We ran r2SCAN on M-YTaO4 [C2/c] (remark: doubtful) and found that its average electron effective mass is 1.37 m0.
We ran PW91 on neutral Be on the Si site (BeSi) in cubic Be4NiSi (beryllium nickel silicide) [F-43m] (24-atom cell, from the pure elements) (remark: doubtful: it includes the strain energy of another functional's geometry) and found that its defect formation enthalpy ΔHf is -1.14 eV.
We ran PBEsol+D3(BJ) on S incorporated on the P sublattice (SP) (site 4 of 5) in monoclinic As1 B6 P5 [Cm] (1 in 15) (remark: doubtful: it includes the strain energy of another functional's geometry) and found that its ΔE_sub is 1.28 eV.
We ran LAK on tetragonal ordered Sc0.5In0.5N [P4/mmm] and found that its calculated electronic band gap is 1.24 eV.
We ran PBEsol on cubic Al1 Co4 O8 Si1 [F-43m] and found that its net magnetization is 0.93 μB per atom.
When neutral Ge on the Si site (GeSi) (site 4 of 4) in monoclinic ordered Si0.5Ge0.5 [Pm] (32-atom cell, Si-rich) is calculated with SevenNet-l3i5 (machine-learned potential), the defect formation enthalpy ΔHf is -0.02 eV.
When a (11-20) slab of trigonal HfZrNbN3 (hafnium zirconium niobium nitride) [P3m1] (8.0 Å film) is calculated with PBE, the work function Φ is 3.36 eV.
When a neutral Zn vacancy (next to 3 Se and 1 Te) in Zn2HgSeTe2 [P3m1] (24-atom cell, from the pure elements) is calculated with PBE+D3 (remark: doubtful: it includes the strain energy of another functional's geometry), the defect formation enthalpy ΔHf is 1.76 eV.
We ran r²SCAN+D3(BJ) on a neutral Sb self-interstitial (Sb(i)) in monoclinic ordered BiSbS0.5Te2.5 [Cm] (30-atom cell, from the pure elements) (remark: doubtful: it includes the strain energy of another functional's geometry) and found that its defect formation enthalpy ΔHf is 2.10 eV.
We ran PBEsol on a (11-20) slab of delafossite CuYO2 [R-3m] (3.5 Å film) and found that its surface energy per unit area is 0.86 J/m².
When In incorporated on the Ge sublattice (InGe) (site 2 of 3) in trigonal Br1 Ge3 I5 [P3m1] (16.7% In) is calculated with r²SCAN+rVV10 (remark: doubtful), the net magnetic moment of the simulation cell (spin only) is 0.278 Bohr magnetons and the largest on-site spin moment is 0.089 Bohr magnetons.
We ran PBEsol on Pd5CaSe [P4/mmm] and found that its lattice parameter along the a axis is 4.047 Å and its unit-cell parameter c is 7.089 Å.
When a (010) slab of orthorhombic ordered NbAs0.5P0.5 [Imm2] (3.4 Å film) is calculated with PW91, the VBM depth below vacuum is 4.96 eV.
When Ge incorporated on the Al sublattice (GeAl) in monoclinic ordered Ga0.75Al0.25As0.75Sb0.25 [Pm] (1 in 4) is calculated with PET-MAD-S 1.6 (machine-learned potential), the ΔE_sub is 1.23 eV.
When a thin (110)-oriented layer of ordered PtCd0.5Zn0.5 (about 8 Å thick, with In for the outermost Cd) is calculated with LDA, the density of electronic states g(E) within roughly 0.2 eV on either side of the Fermi level is 0.484 states/eV per atom.
When orthorhombic Mg1 O4 Si1 Zn1 [Imma] is calculated with HSE06@PBE, the calculated electronic band gap is 4.89 eV.
We ran WC on tetragonal PdNiGe (palladium nickel germanide) [P4/nmm] and found that its calculated electronic band gap is 0.00 eV.
When rhombohedral Co1 Ge1 Ni1 Si3 [R3m] is calculated with LDA, the density of electronic states g(E) within roughly 0.2 eV on either side of the Fermi level is 0.203 states/eV per atom.
When rock-salt YBi [Fm-3m] is calculated with PET-OMat-S (machine-learned potential), the formation energy is -0.88 eV atom⁻¹. In the lab, YBi (Fm-3m) shows a formation enthalpy of -44 kcal/mol (NaCl type).
We ran WC on tetragonal intermetallic VFePd3Ni3 [P-4m2] and found that its density of electronic states g(E) within roughly 0.4 eV on either side of the Fermi level is 0.975 states/eV per atom, its near-EF spin polarization is -15.28 % and its largest on-site spin moment is 3.123 Bohr magnetons.
When monoclinic Cu2SnS3 is calculated with r2SCAN, the lattice parameter along the a axis is 6.641 Å, the b-axis lattice constant is 11.50 Å, the unit-cell parameter c is 6.663 Å, the density ρ is 4.740 g/cm³, the ⟨dNN⟩ is 2.313 Å and the lattice angle β of the conventional cell is 109.7 deg. When Cu2SnS3 (Cc) is measured, a = 6.66, b = 11.54, c = 6.66 Å (powder, XRD, on the paper's own axes) and the density is 4.708 g/cm³ (monoclinic, X-ray density).
We ran PBE0@PBE on a (11-20) slab of trigonal YAlN2 (yttrium aluminum nitride) [P3m1] (3.4 Å film) and found that its calculated direct band gap is 3.361 eV.
We ran r2SCAN on a (110) slab of PtSn4-type IrSn4 (8.5 Å film) and found that its work function Φ is 4.31 eV.
When a (110) slab of orthorhombic CoNi3B2 (cobalt nickel boride) [Fmm2] (3.6 Å film) is calculated with PBE, the density of electronic states g(E) within roughly 0.2 eV on either side of the Fermi level is 0.913 states/eV per atom, the near-EF spin polarization is -45.71 % and the largest on-site spin moment is 1.222 Bohr magnetons.
We ran rev-vdW-DF2 on hexagonal B1 N1 [P-6m2] and found that its atomic volume is 8.9 Å³/atom. In the lab, B1 N1 (F-43m) shows a volume of 5.91 Å³/atom (diffraction).
When a 2D sheet of monoclinic MnZnBr4 (manganese zinc bromide) [P2/m] (1 layer) is calculated with LDA, the net magnetization is 0.83 μB per atom.
When a neutral Al monovacancy (VAl) in beta1-Cu3Al (32-atom cell) is calculated with r²SCAN+D3(BJ)-ATM, the density of electronic states g(E) within roughly 0.4 eV on either side of the Fermi level is 0.257 states/eV per atom.
When a 2D sheet of orthorhombic ordered W0.5Mo0.5O3 [Amm2] (2 layers) is calculated with LAK (remark: doubtful), the VBM depth below vacuum is 9.00 eV.
When Ta incorporated on the Hf sublattice (TaHf) in monoclinic ordered Hf0.25Ti0.75Si [Pm] (1 in 4) is calculated with PBEsol, the density of electronic states g(E) within roughly 0.4 eV on either side of the Fermi level is 0.381 states/eV per atom.
When monoclinic Al1 Ga5 N1 P5 [Cm] is calculated with PBE, the mixing enthalpy with respect to Cm Ga5AlN6 and Cm Ga5AlP6 is 87.06 meV atom⁻¹.
When Si incorporated on the Al sublattice (SiAl) in trigonal Sc2AlN3 (scandium aluminum nitride) [P-3m1] (1 in 4) is calculated with PBE (remark: doubtful: it includes the strain energy of another functional's geometry), the ΔE_sub is 1.70 eV.
We ran PBEsol on a (100) slab of tetragonal RhNiAs (rhodium nickel arsenide) [P4/nmm] (7.1 Å film) and found that its ⟨dNN⟩ is 2.350 Å, its height difference between the highest and lowest nuclei in the film is 5.415 Å and its min. internuclear distance is 2.324 Å.